Computed values

According to HISS, TaRhAgCu (space group #216) (remark: without LO-TO splitting) has a highest Γ-point phonon frequency of 191 cm^-1.

At the PBEsol level, ZrTiPt2Si2 (space group #115) (-0.8% isotropic strain within the (100) plane) (remark: without LO-TO splitting) shows a highest Γ-point phonon frequency of 360 cm^-1.

At the r²SCAN level, La2AsTe (space group #166) (under biaxial strain of +1% in the (11-20) plane, other dimensions fixed) (remark: without LO-TO splitting) shows a highest Γ-point phonon frequency of 165 cm^-1.

At the r²SCAN level, Ga4AlAs2P3 (space group #44) (remark: without LO-TO splitting) shows a highest Γ-point phonon frequency of 429 cm^-1.

At the PET-OMat-S+D3(BJ) (machine-learned potential) level, C6Br4O6Ru2 (space group C2/m) (at 0.5 GPa) (remark: without LO-TO splitting) shows a highest Γ-point phonon frequency of 2131 cm^-1.

At the r²SCAN level, TiNb2Mo3 (space group #35) (+3.6% isotropic strain within the (100) plane) (remark: without LO-TO splitting) shows a highest Γ-point phonon frequency of 223 cm^-1.

At the BEEF-vdW level, Ba2HfZrO6 (space group Fm-3m) (-1% biaxial strain in the (001) plane) (remark: without LO-TO splitting) shows a highest Γ-point phonon frequency of 797 cm^-1.

At the LDA level, layered LiMoO2 (space group #166) (P = 6 GPa) (remark: without LO-TO splitting) shows a highest Γ-point phonon frequency of 689 cm^-1.

At the r²SCAN level, BaGaAlSe4 (space group #125) (-0.75% isotropic strain within the (001) plane) (remark: without LO-TO splitting) shows a highest Γ-point phonon frequency of 397 cm^-1.

At the MACE-MPA-0 (machine-learned potential) level, TaAsO5 (space group #129) (remark: without LO-TO splitting) shows a highest Γ-point phonon frequency of 974 cm^-1.

At the PBEsol level, AgHg2BSe4 (space group #82) (-1.6% isotropic strain within the (001) plane) (remark: without LO-TO splitting) shows a highest Γ-point phonon frequency of 551 cm^-1.

At the r²SCAN level, anosovite-type Ta3N5 (+0.75% isotropic strain within the (010) plane) (remark: without LO-TO splitting) shows a highest Γ-point phonon frequency of 891 cm^-1. As measured, Ta3N5 (orthorhombic Ta3N5, Cmcm) has a highest zone-centre phonon of 910 cm⁻¹ (film, 300 K, Raman spectroscopy).

At the PBEsol level, CaHfNi2 (space group P4/mmm) (remark: without LO-TO splitting) shows a highest Γ-point phonon frequency of 195 cm^-1.

At the r²SCAN level, CaB2HfO6 (space group #167) (-2.4% isotropic strain within the (0001) plane) (remark: without LO-TO splitting) shows a highest Γ-point phonon frequency of 1281 cm^-1.

According to HSEsol, Li2GaVO4 (space group #82) (remark: without LO-TO splitting) has a highest Γ-point phonon frequency of 718 cm^-1.

At the PBEsol level, ordered PbS0.5Se0.5 (space group #12) (-2% isotropic strain within the (001) plane) (remark: without LO-TO splitting) shows a highest Γ-point phonon frequency of 214 cm^-1.

According to r²SCAN, ordered Ga0.8Al0.2N (space group #119) (P = 8 GPa) (remark: without LO-TO splitting) has a highest Γ-point phonon frequency of 816 cm^-1.

According to PBEsol, YHfInAl (space group #99) (remark: without LO-TO splitting) has a highest Γ-point phonon frequency of 280 cm^-1.

At the r²SCAN level, Mo2Ni (space group #140) (remark: without LO-TO splitting) shows a highest Γ-point phonon frequency of 331 cm^-1.

According to PBEsol, TaRhCo4 (space group #216) (remark: without LO-TO splitting) has a highest Γ-point phonon frequency of 387 cm^-1.

At the PET-MAD-S 1.6 (machine-learned potential) level, NaHfS2 (space group #166) (remark: without LO-TO splitting) shows a highest Γ-point phonon frequency of 319 cm^-1.

According to MACE-MPA-0 (machine-learned potential), MgY2Rh2 (space group #71) (P = 1.5 GPa) (remark: without LO-TO splitting) has a highest Γ-point phonon frequency of 306 cm^-1.

According to PBEsol, In3AlN3As (space group #156) (remark: without LO-TO splitting) has a highest Γ-point phonon frequency of 680 cm^-1.

According to PBEsol, YVB4 (space group P6/mmm) (remark: without LO-TO splitting) has a highest Γ-point phonon frequency of 800 cm^-1.

At the PET-OMat-S+D3(BJ) (machine-learned potential) level, MgZn3Se2Te2 (space group #156) (P = 2 GPa) (remark: without LO-TO splitting) shows a highest Γ-point phonon frequency of 335 cm^-1.

At the r²SCAN level, TiSi4C5 (space group #82) (remark: without LO-TO splitting) shows a highest Γ-point phonon frequency of 823 cm^-1.